Zr2Se3 (space group Cc) was studied in r²SCAN, where its resistivity times mean free path along worst axis equals 132 ×10⁻¹⁶ Ω m².

Within r2SCAN+rVV10, NaAuThSe3 (space group Cmcm) is found to have an energy of formation of -1.35 eV per atom.

C9H19O5P (space group P-1) was studied in r2SCAN+rVV10, where its calculated band gap equals 5.37 eV.

Within r²SCAN, Au8Pt4Ca (space group No. 139) is found to have a bulk modulus of 125 GPa.

Hf2ZnP (space group P21/m) was studied in r²SCAN, where its bulk modulus equals 148 GPa.

LiBr3 (space group No. 166) was studied in r2SCAN + spin-orbit coupling, where its valence spin splitting equals 0.00 meV, its valence spin splitting coefficient α equals 0.00 eV Å, its conduction spin splitting equals 0.00 meV and its conduction spin splitting coefficient α equals 0.00 eV Å.

LaAsO3 (space group P21/c) was studied in r²SCAN, where its distance to the next valence band equals 0.00 eV.

Within r²SCAN, Zr3HfSi2 (space group No. 42) is found to have an absorption of a small sphere in water (400 to 700 nm) of 14 μm²/μm³ and an absorption of a small sphere in water (700 to 1350 nm) of 4.9 μm²/μm³.

Within r2SCAN+U shifted to the HSE06 gap, Fe4Cu3EuO12 (space group No. 204) is found to have a refractive index at long wavelengths of 2.74, an electronic permittivity of 7.53, a refractive index at 589 nm of 3.39, an onset of direct absorption at 1 per μm of 2.00 eV, a calculated onset above band gap of 0.00 eV and an onset of direct absorption at 10 per μm of 2.08 eV.

Within r2SCAN+rVV10, RuLaSb2 (space group No. 129) is found to have an interband ε2 (0.5 eV) of 66, an interband ε2 (0.75 eV) of 48, an interband ε2 (1 eV) of 35, an interband ε2 (1.25 eV) of 24, an interband ε2 (1.5 eV) of 19 and an interband ε2 (2 eV) of 12.

Within r²SCAN, Pd4Sr2GeAs3 (space group No. 115) is found to have a field gradient Vzz (Sr) of -1.18 ×10²¹ V/m², a field gradient's asymmetry (Sr) of 0.82, a quadrupole coupling size (Sr) of 8.69 MHz, a highest NQR line (Sr) of 1.37 MHz, a field gradient Vzz (Ge) of -11.7 ×10²¹ V/m² and a field gradient's asymmetry (Ge) of 0.00.

Within r²SCAN, Pt5PdCa8 (space group No. 82) is found to have a states at the Fermi level per eV per atom of its element (Ca 3d) of 0.25, a states at the Fermi level per eV per atom of its element (Pd 4d) of 0.054 and a states at the Fermi level per eV per atom of its element (Pt 5d) of 0.074.

SnGa3In4Ba2 (space group No. 115) was studied in r²SCAN, where its electrons per atom (filled shells, Ba 5p) equals 5.9, its band centre from the Fermi level (filled shells, Ba 5p) equals -14.34 eV, its electrons per atom (filled shells, In 5s) equals 1.1, its band centre from the Fermi level (filled shells, In 5s) equals -5.87 eV, its electrons per atom (filled shells, In 5p) equals 2.2 and its band centre from the Fermi level (filled shells, In 5p) equals -3.37 eV.

Bi4Ag3MgBa2 (space group No. 115) was studied in r2SCAN+rVV10, where its mean Bader charge (Ba) equals 1.31 e, its mean Bader charge (Mg) equals 1.50 e, its mean Bader charge (Ag) equals -0.30 e and its mean Bader charge (Bi) equals -0.80 e.

Within r²SCAN, Ca2Pt3Ge2 (space group C2/m) is found to have a nearest neighbours (Pt–Ge) of 2.53 Å and a nearest neighbours (Ca–Ge) of 3.00 Å.

Within r2SCAN+rVV10, C12H23NO6 (space group No. 1) is found to have a volume of 8.3 Å³ per atom. Measurements on C12H23NO6 (P1) find a volume of 8.85 Å³/atom (170 K, diffraction).

Within r2SCAN+rVV10, SnCe2K2Se6 (space group No. 12) is found to have a mean Bader charge (K) of 0.81 e, a mean Bader charge (Ce) of 1.84 e, a mean Bader charge (Sn) of 0.99 e and a mean Bader charge (Se) of -1.05 e.

Within r2SCAN+U, CsCdUBr6 (space group P312) is found to have a mean electron mass of 0.81 electron masses.

ZnSr3Ba (space group No. 221) was studied in r²SCAN, where its energy of formation equals -0.04 eV per atom.

Within r2SCAN+rVV10, FeCH3PO3·H2O (space group No. 4) is found to have an elastic constant (C46) of 0.8 GPa.

Within r²SCAN, PtY4SeS2 (space group No. 10) is found to have a colour CIELAB (L*) of 62, a colour CIELAB (a*) of 1, a colour CIELAB (b*) of 7 and a colour CIELAB (C*) of 7.

Within r²SCAN, In6Ni4Sr (space group No. 121) is found to have a resistivity times mean free path along worst axis of 37.3 ×10⁻¹⁶ Ω m².

Within r²SCAN, diiron phosphide (space group No. 189) is found to have a mean Bader charge (Fe) of 0.41 e and a mean Bader charge (P) of -0.83 e.

PuAcPbO6 (space group No. 163) was studied in r2SCAN+U, where its net moment equals 0.00 μB per atom.